DFT results

1. Sb3O4Cl in P2/c: HSE06 computed largest gap near EF 4.029 eV, computed E_LUMO − E_HOMO 4.029 eV
2. tetragonal In2CdSiAs4 in #121, neutral indium-on-silicon antisite (In(Si)), 32-atom cell: HSE06 computed largest gap near EF 0.849 eV, computed E_LUMO − E_HOMO 0.000 eV
3. tetragonal scheelite BiVO4 in I41/a, Ni substituting for Bi, 1 in 4: RS-DDH (remark: doubtful: the moment doesn't fit the electron count, so bands are partly filled on this k-mesh) computed largest gap near EF 2.732 eV, computed E_LUMO − E_HOMO 0.000 eV, net magnetic moment of the simulation cell (spin only) 2.25 μB, largest local magnetic moment (spin contribution) 1.718 μB
4. monoclinic AlGaSc2N4 in #6, zinc substituting for gallium (Zn(Ga)), 1 in 4: GGA-PBEsol computed largest gap near EF 2.291 eV, computed E_LUMO − E_HOMO 0.194 eV
5. tetragonal FeK2GeTe4 in #121, antimony substituting for iron (Sb(Fe)), 1 in 4: HSE06 (remark: doubtful) computed largest gap near EF 0.970 eV
6. rhombohedral BaGe7P12 in #148, arsenic substituting for phosphorus (As(P)) (site 1 of 2), 1 in 24: HSE06 computed largest gap near EF 1.591 eV, computed E_LUMO − E_HOMO 1.591 eV; vs expt.: undoped BaGe7P12 (R-3): band gap = 1.6 eV (powder, diffuse reflectance)
7. trigonal In2Sc3YN6 in #164, tin substituting for indium (Sn(In)), 1 in 8: r²SCAN computed largest gap near EF 1.270 eV, computed E_LUMO − E_HOMO 0.000 eV
8. rhombohedral Mg2STe in #160, neutral sulfur interstitial (S(i)), 64-atom cell: GGA-PBEsol computed largest gap near EF 1.476 eV, computed E_LUMO − E_HOMO 1.476 eV
9. orthorhombic MoWS2Se2 in #31, niobium substituting for tungsten (Nb(W)), 1 in 4: HSE06 computed largest gap near EF 0.735 eV, computed E_LUMO − E_HOMO 0.000 eV; vs expt.: MoWS2Se2 (alloy, P63/mmc): optical gap = 1.74 eV (nanostructure, UV-Vis absorbance)
10. chalcopyrite GaAgS2, ruthenium substituting for gallium (Ru(Ga)), 1 in 10: HSE06 computed largest gap near EF 0.959 eV, computed E_LUMO − E_HOMO 0.959 eV, net magnetic moment of the simulation cell (spin only) 1 μB, largest local magnetic moment (spin contribution) 0.636 μB; vs expt.: undoped GaAgS2 (I-42d): band gap = 2.62 eV (298 K)
11. monoclinic Zn3Mg3S2Te4 in #8, neutral tellurium-on-zinc antisite (Te(Zn)) (site 2 of 3), 36-atom cell: PBEsol+D3(BJ) computed largest gap near EF 0.897 eV, computed E_LUMO − E_HOMO 0.897 eV
12. monoclinic Al2Ga3P2As3 in #8, zinc substituting for aluminum (Zn(Al)) (site 2 of 2), 1 in 6: GGA-PBEsol computed largest gap near EF 1.246 eV, computed E_LUMO − E_HOMO 0.000 eV
13. orthorhombic Zn5HgS3Se3 in #25: r2SCAN+D4+SOC computed largest gap near EF 1.312 eV, computed E_LUMO − E_HOMO 1.312 eV
14. tetragonal SnBe2SiP4 in #82, gallium substituting for silicon (Ga(Si)), 1 in 5: AK13 computed largest gap near EF 1.597 eV, computed E_LUMO − E_HOMO 0.000 eV
15. TiVO3 in R3c, Mg substituting for V, 1 in 8: B3LYP computed largest gap near EF 1.308 eV, computed E_LUMO − E_HOMO 1.308 eV, net magnetic moment of the simulation cell (spin only) 3 μB, largest local magnetic moment (spin contribution) 2.272 μB
16. orthorhombic ZnCu2GeS2Se2 in #31: HSE06 computed largest gap near EF 1.505 eV, computed E_LUMO − E_HOMO 1.505 eV; vs expt.: ZnCu2GeS2Se2 (alloy, I-4): band gap = 1.69 eV (film, external quantum efficiency edge)